Computed values

Compound, Space group, Case, Functional, Average volume per atom [A^3/atom], expt.
β-beryllium monoxide, -, -, PET-OMAD-S (machine-learned potential), 7.1, volume = 6.97 Å³/atom (diffraction)
orthorhombic CoIr₃, Cmmm, (001) plane strained biaxially by +1.5%, PET-OMat-S (machine-learned potential), 14.1, -
alpha-CTa₂, P3̄m1, -, DFT-PBE, 14.0, "volume = 13.77 Å³/atom (293 K, diffraction)"
KTiOSe, Pmm2, -, DFT-PBE, 24.3, -
hexagonal AlAu₂Sn, P6̄m2, under uniaxial strain of -2.25% in the [0001] direction, revPBE, 21.7, -
ZrSiO4, Cmmm, -, DFT-PBE, 10.5, ZrSiO4 (I41/amd): volume = 10.90 Å³/atom (diffraction)
CoNi3Si8, C2/m, +1% uniaxial strain along [010], DFT-PBEsol, 12.8, -
LaYO3, P3m1, -, CHGNet 0.3.0+D3(BJ) (machine-learned potential), 15.0, -
orthorhombic O₄TiW, Cmmm, -, DFT-PBE, 11.0, -
orthorhombic HfN₃Zr₂, Immm, (100) plane strained biaxially by -1%, DFT-PBEsol, 11.5, -
baddeleyite (zirconium(IV) oxide), -, (001) plane strained biaxially by +0.75%, rigid-ion Morse (force field), 11.9, unstrained ZrO2 (P21/c): volume = 11.70 Å³/atom (diffraction)
cubic Br₃ClNa₄, Pm3̄m, (001) plane strained biaxially by -1%, DFT-PBEsol, 24.5, -
cubic GeHfO₃, Pm3̄m, -, DFT-PBE, 13.8, -
LaPd5, P6/mmm, -, DFT-PBEsol, 17.9, volume = 17.97 Å³/atom (diffraction)
tetragonal EuIn₂Si₂, P4mm, -, PET-OMat-S (machine-learned potential), 29.2, -
orthorhombic ditantalum pentoxide, Pmmn, -, DFT (r2SCAN), 13.9, Ta2O5 (Pmmm): volume = 12.73 Å³/atom (diffraction)
monoclinic NiSSeZn, Cm, -, MACE-MPA-0 (machine-learned potential), 19.7, -
LaHfCoAu, Amm2, -, DFT-PBEsol, 20.2, -
NiCuAl2, P4/mmm, -, DFT-PBE, 12.7, -
monoclinic GeMo₂Si₅W, Cm, -, MACE-MPA-0 (machine-learned potential), 13.8, -
monoclinic AlN₆Sc₃Y₂, C2/m, external pressure of 5 GPa, MACE-MPA-0 (machine-learned potential), 11.8, -
rhombohedral MgO₂Zn, R3m, -, DFT-PBEsol, 11.9, -
tetragonal CoO₄Sb, I4̄m2, (100) plane strained biaxially by -1.6%, SevenNet-l3i5 (machine-learned potential), 12.2, -
RuIr, R-3m, -, PET-OMat-S (machine-learned potential), 14.2, -